Compound, Space group, Case, Theory, Remark, Result, experiment
ScRuZn2, #139, lattice fixed to that of YRuZn2, revTPSS, -, DOS near E_F (about ±0.2 eV) 0.453 states/eV per atom; mean Fermi speed 5.434 10⁵ m/s, -
MgGe3O4, #107, -, r²SCAN+rVV10, -, ρ 4.569 g/cc; average nearest-neighbor distance ⟨d_NN⟩ 2.001 Å; a-axis lattice constant 5.105 Å; c 8.537 Å; average distance from Ge to its 4 nearest neighbors 2.040 Å, -
In2GaSb2As, #156, -, r2SCAN, -, V/N 30.8 Å^3/atom, -
Sn2O3, #148, "(0001) plane strained biaxially by +2.4%, remaining dimensions unchanged", rVV10, without LO-TO splitting, highest-frequency Γ mode without LO–TO splitting 561 1/cm, -
Sc2NS, #166, -, SevenNet-l3i5 (machine-learned potential), -, G_Hill 79.63 GPa; E_Hill 196.2 GPa; second-order elastic constant C11 218.1 GPa; second-order elastic constant C12 59.87 GPa; second-order elastic constant C13 79.02 GPa; second-order elastic constant C33 230.2 GPa, -
wurtzite BeTe, -, "(11-20) plane strained biaxially by +1.5%, remaining dimensions unchanged", GFN1-xTB (tight binding), -, ΔE vs. the undeformed cell 6.486 meV per atom; mean in-plane normal stress in the tension-positive convention 3.127 GPa, -
GaAl2P3, Imm2, at 8 GPa, PBE0, -, calculated smallest valence-to-conduction band gap at the same k-point 3.197 eV, -
Nb3W2Mo, #10, -, HSE06, without LO-TO splitting, highest-frequency Γ mode without LO–TO splitting 246 1/cm, -
MgB2SeS3, #8, +1.5% isotropic strain within the (100) plane, r2SCAN, without LO-TO splitting, highest-frequency Γ mode without LO–TO splitting 762 1/cm, -
Cd2Zn3Te5, I-4m2, -, M05, -, calculated electronic band gap 2.57 eV, "Cd0.4Zn0.6Te (alloy, zincblende, F-43m): optical gap = 1.7 eV (film, direct, thermally evaporated, annealed at 400 C in Ar, UV-VIS-NIR spectroscopy)"
wurtz-stannite ZnAg2SiS4, -, -, PBEsol, -, V/N 20.1 Å^3/atom, -
Ca2RhLiN, #123, -, PBEsol, without LO-TO splitting, highest-frequency Γ mode without LO–TO splitting 729 1/cm, -
CaLiZrIn, #216, -, SevenNet-l3i5 (machine-learned potential), -, V/N 24.3 Å^3/atom, -
Ge2SnS2Se, #156, -, PET-OMat-S (machine-learned potential), -, V/N 23.5 Å^3/atom, -
IrGa2, #71, -, LDA, -, E_f -0.34 eV/atom, -
Y3Au2Ag, P4/mmm, -, LDA, -, V/N 21.4 Å^3/atom, -
Mg5CdZn2O8, #123, at a pressure of 10 GPa, G0W0+BSE, -, 589 nm refractive index with excitonic contributions included 1.911, -
YMoGa, #129, -, r2SCAN, -, E_f -0.40 eV/atom, -
SnB2O3H2, P31m, -, r2SCAN, -, CBM effective mass 1.26 mₑ, -
Lu2SnSe, #166, -, r2SCAN, -, bulk modulus B_0 63 GPa, -
rhombohedral BaBiO3, #148, +0.75% isotropic strain within the (11-20) plane, LDA, -, V/N 16.3 Å^3/atom, unstrained BaBiO3 (R-3): volume = 16.58 Å³/atom (diffraction)
V3Cu, #223, -, PBEsol, -, lowest q = 0 optical phonon frequency ν_opt (minus sign if imaginary) 146.5 1/cm, -
thortveitite-type Y2Si2O7, -, -, optB88-vdW, -, E_f -3.55 eV/atom, -
Hf2SnPtSe8, P2/m, "+2.4% uniaxial strain along [100], other dimensions held", r²SCAN+D3(BJ), -, DOS near E_F (about ±0.4 eV) 0.217 states/eV per atom; ΔE vs. the undeformed cell 4.044 meV per atom; tension-positive uniaxial stress 2.212 GPa, -